First-principles data

Compound & Space group & Case & Functional & Remark & Work function [eV] & measured \\
\hline
delafossite LaCuO$_2$(10$\bar{1}$0) & No. 166 & 7.8 Å film & WC & - & 3.12 & - \\
tetragonal CsO2 & I4/mmm & (100) surface, 8.9 Å film & PBE & - & 3.50 & - \\
VOCl & - & neutral V vacancy in a sheet, 24-atom cell & PBEsol & doubtful & 5.61 & - \\
Ti$_3$MoN$_2$(0 1 0) & No. 44 & 4.1 Å film & r2SCAN & - & 3.29 & - \\
germanium monotelluride & - & Sb substitutional on Ge in a sheet, 25% Sb & PBEsol & - & 3.74 & - \\
L12 AuAg$_3$(1 1 1) & - & 7.2 Å film & PBE+D4 & - & 4.75 & - \\
Fe$_8$S$_4$TeSe$_3$ & - & atomically thin sheet & WC & - & 4.87 & - \\
vanadium dioxide & - & (100) surface slab, about 9 Å thick & PBE & - & 5.80 & - \\
Ni$_3$Fe(1 0 0) & No. 59 & 4.0 Å film & PBEsol & - & 5.07 & - \\
CaF2-type nickel disilicide(1 1 1) & - & 15.6 Å film & PBEsol & - & 4.63 & NiSi2 (Fm-3m): work function = 5.03 eV \\
Li$_3$Ga$_2$(0001) & No. 166 & 18.4 Å film & LDA & - & 4.25 & - \\
NbAl(0 1 0) & No. 65 & 19.3 Å film & PBEsol & - & 4.19 & - \\
dizirconium silicide(1 0 1) & No. 140 & 10.3 Å film & PBE & - & 3.31 & - \\
WMoSi$_4$(1 1 0) & No. 123 & 9.0 Å film & PBE & - & 4.27 & - \\
Ag$_3$Zn(1 1 1) & No. 221 & 9.2 Å film & PBEsol & - & 4.71 & - \\
CoNiCu(11$\bar{2}$0) & No. 156 & 4.9 Å film & PBEsol & - & 4.54 & - \\
W$_2$Mo(1 0 0) & No. 12 & 4.8 Å film & r2SCAN & - & 4.05 & - \\
ScCoSi(0 1 0) & No. 62 & 4.0 Å film & PBE & - & 3.43 & - \\
HfMoN$_2$(11$\bar{2}$0) & No. 187 & 6.0 Å film & PBE & - & 3.88 & - \\
AgNiAl(1 1 0) & No. 107 & 6.4 Å film & r2SCAN & - & 4.61 & - \\
ω-titanium(0001) & - & 10.3 Å film & PBEsol & - & 3.69 & Ti (P63/mmc): work function = 4.6 eV ((0001) face) \\
YInN$_2$(1 1 0) & No. 123 & 9.5 Å film & RPBE & - & 3.46 & - \\
orthorhombic iridium monosilicide(1 0 0) & - & 5.6 Å film & PBE & - & 5.16 & IrSi (Pnma): work function = 5.08 eV (photoemission in UHV) \\
SnCuO2 & P4mm & sheet, 1 layer & LDA & doubtful: the k-mesh, or the interpolation on it, may be too coarse & 5.31 & - \\